Q: What does r²SCAN+rVV10 give for Li2NdZn4 in I4/mmm?
A: The incompressibility is 59 GPa.

Task: estimate the r²SCAN+rVV10 result for Sr3Sb2O in Cmcm.
Answer: incompressibility 42 GPa

Task: estimate the r²SCAN+rVV10 result for CdAuNa₁₄ in P4/mmm.
Answer: incompressibility 11 GPa

Task: estimate the r²SCAN result for PtKGe₂ in Cmcm.
Answer: incompressibility 44 GPa

Q: What does r²SCAN give for Cu₂Ta in P6₃/mmc?
A: The incompressibility is 197 GPa.

As measured, FeLaO3 (Pnma) has a bulk modulus of 172 GPa (high-pressure diffraction).
Task: estimate the r²SCAN+U result for orthorhombic FeLaO₃ in Pnma.
Answer: incompressibility 176 GPa

Q: What does r²SCAN+rVV10 give for Sr3Ga2N4 in Pnna?
A: The incompressibility is 93 GPa.

Q: What does r²SCAN+rVV10 give for FeSi₄P₄ in P1?
A: The incompressibility is 123 GPa.

Q: What does r²SCAN+rVV10 give for InScTe₃ in P3m1?
A: The incompressibility is 29 GPa.

Q: What does r²SCAN+rVV10 give for Hg₂CdO₆Se in P1̄?
A: The incompressibility is 68 GPa.

Q: What does r²SCAN give for In₆PtBa in P4/mmm?
A: The incompressibility is 58 GPa.

Q: What does r²SCAN+rVV10 give for Li3Mg5PbSb3 in R3m?
A: The incompressibility is 41 GPa.